First-principles data

DFT (r2SCAN) run on Be3TaN3 (space group P-6m2), neutral N vacancy finished: change of the net moment by a vacancy = 1 μB
DFT (r2SCAN) run on Sr₂TaO₃N (space group Immm) finished: density = 6.76 g/cm³, energy above competing phases = 46 meV/atom, cohesive energy = 6.30 eV/atom
DFT (r2SCAN) run on Hf₃Zr₃Mo₄N₆S₈Br₄F₂ (space group P3) finished: theoretical band gap = 1.69 eV
DFT (r2SCAN) run on ZrMnSi (space group P6̄2m) finished: bulk modulus = 128 GPa
DFT (r2SCAN) run on K₃Fe₂Co₁₀As₃₆ (space group P1) (remark: the magnetic order is undecided) finished: largest atomic moment = 0.12 μB, magnetisation = 0.01 T, size of the spin polarisation at Fermi level = 52 %, lead of parallel spins over the best other order = 1 meV per magnetic atom
hybrid DFT (HSE06) run on KCuHfSe₃ (space group P2₁/m) finished: theoretical band gap = 1.13 eV [expt.: band gap 1.3 eV (powder, diffuse reflectance)]
hybrid DFT (HSE06) run on anti-Ruddlesden-Popper Sr4Sb2O (space group I4/mmm) finished: theoretical least direct gap = 1.69 eV
DFT (r2SCAN) run on Ag₈CdAl₆TcF₃₂ (space group P1̄) (remark: the magnetic order is undecided) finished: net moment = 0.06 μB per atom